DFT results

Formula; Space group; Case; Method; Remark; Result; experiment
PdPtNi2Zn4; Pmmm; 1/1 superlattice; DFT (PBEsol); doubtful: it includes the strain energy of another functional's geometry; formation energy -0.4 eV atom⁻¹; -
BaCdAsF; P4/nmm; -; DFT (PBE); -; formation energy -1.9 eV atom⁻¹; -
TiMoSe4; P-6m2; -; DFT-LDA; -; DOS within ~0.4 eV of EF 0.332 states/eV per atom; -
Mo6AlIr; P-4m2; 2/2 superlattice; DFT (PBEsol); -; DOS within ~0.4 eV of EF 0.818 states/eV per atom; -
TaNbAsP; Cm; 1 + 1 superlattice; SevenNet-0 (machine-learned potential); -; formation energy -0.7 eV atom⁻¹; -
ZrSSe; -; two-dimensional (2D) nanosheet, two monolayers stacked with a 180° twist, sulfur above zirconium; r2SCAN+rVV10; doubtful; ionization potential 6.3 eV; -
SnGe3Te4; Cm; -; PET-OMat-S (machine-learned potential); -; atomic volume 30 A^3/atom; -
InBN2; P3m1; -; vdW-DF-cx; -; directionally averaged hole effective mass (harmonic mean) 0.366 m0; -
ZrSnSSe3; P3m1; 1 + 1 superlattice; PBE+D3(BJ); -; electron band mass 0.41 m0; -
InAl2N2Sb; Imm2; -; revTPSS; -; DOS within ~0.4 eV of EF 0.173 states/eV per atom; -
WS2; -; sheet, two layers, turned 180°, S over S; rev-vdW-DF2; -; ionization potential 5.7 eV; -
ordered Hf0.5Zr0.5TiNbN3; P3m1; 1/1 superlattice; DFT (PBE); -; DOS within ~0.4 eV of EF 0.398 states/eV per atom; -
ordered In0.5Ga0.5S; -; two-dimensional (2D) nanosheet, two monolayers stacked with a 180° twist, sulfur above gallium; r2SCAN+D4; -; computed direct gap Eg,dir 1.944 eV; -
MgCl2; -; two-dimensional (2D) nanosheet, bilayer, 180° twist, Cl on top of Cl; PBE+D3(BJ); -; "a 3.622 Å; mean distance to the closest neighbouring atom 2.506 Å; thickness between the outermost atoms 9.164 Å; distance between the centres of the two layers 6.399 Å"; -
Sb3AlAs2P2; Pm; 2 + 2 superlattice; DFT (PBE); -; formation energy 0.0 eV atom⁻¹; -
MoSTe; -; sheet, two layers, turned 180°, Te over S; PBE+D3(BJ); doubtful; WF 5.9 eV; -
ScGe2SbS5; -; two-dimensional (2D) nanosheet; rVV10; doubtful; CBM depth below vacuum 5.7 eV; -
Hf2N; P4_2/mnm; -; DFT (PBEsol); -; DOS within ~0.4 eV of EF 0.427 states/eV per atom; -
CdAg; P-3m1; 2 + 2 superlattice; DFT-LDA; doubtful; DOS within ~0.4 eV of EF 0.289 states/eV per atom; -
ordered Hf0.25Zr0.25Ti0.5Ge; P2/m; 2/2 superlattice; TPSS; -; DOS within ~0.4 eV of EF 0.507 states/eV per atom; -
ordered Mg0.5Zn0.25Cd0.25Te; P-4m2; 1/1 superlattice; DFT (PBEsol); -; "mean electronic dielectric constant ε∞ 7.091; directionally averaged long-wavelength refractive index 2.663"; -
NiAuZn2; P4/mmm; -; DFT (PBE); -; DOS within ~0.4 eV of EF 0.380 states/eV per atom; -
HfTe2; -; two-dimensional (2D) nanosheet, two monolayers stacked with a 180° twist, tellurium above hafnium; SCAN; -; WF 4.8 eV; -
InTe; -; two-dimensional (2D) nanosheet, 180°-twisted bilayer with Te in the hollow position; HSE06 hybrid DFT; -; computed direct gap Eg,dir 1.616 eV; -
NbMoS4; Cm; -; r2SCAN+D3(BJ); -; "a 12.16 Å; length of lattice vector b 3.260 Å; length of lattice vector c 5.660 Å; theoretical density 4.751 g/cm³; mean distance to the closest neighbouring atom 2.419 Å; lattice angle β of the conventional cell 99.05 degrees"; -
Zn2STe; P3m1; -; PBE+D3(BJ); -; atomic volume 24 A^3/atom; -
B3 AlAs; -; -; DFT (PBE); -; atomic volume 24 A^3/atom; volume = 22.67 Å³/atom (diffraction)
AlInMnNi; P4mm; 3/3 superlattice; DFT (PBE); -; "DOS within ~0.4 eV of EF 0.585 states/eV per atom; spin polarisation in the vicinity of the Fermi level -14.05 %; maximum spin magnetic moment on a single atom 3.179 μ_B"; -
CaH2; Fm-3m; -; PET-OMat-S+D3(BJ) (machine-learned potential); -; "GH 38.17 GPa; Young's modulus (Voigt–Reuss–Hill average) 91.77 GPa; c11 105.7 GPa; c12 24.13 GPa; c44 36.54 GPa; Poisson's ratio (Voigt–Reuss–Hill average) 0.202"; -
ordered GaAs0.5P0.5; P-4m2; -; r2SCAN meta-GGA; -; atomic volume 21 A^3/atom; -
MnFePtNi; R3m; -; DFT-LDA; not the ground state; "spin polarisation in the vicinity of the Fermi level -14.01 %; maximum spin magnetic moment on a single atom 2.412 μ_B"; -
ScInGaN3; Cm; -; PET-OMat-S (machine-learned potential); -; "GH 59.88 GPa; Young's modulus (Voigt–Reuss–Hill average) 157.0 GPa; highest phonon frequency at q = 0 for the cell used in the calculation 608.3 cm-1"; -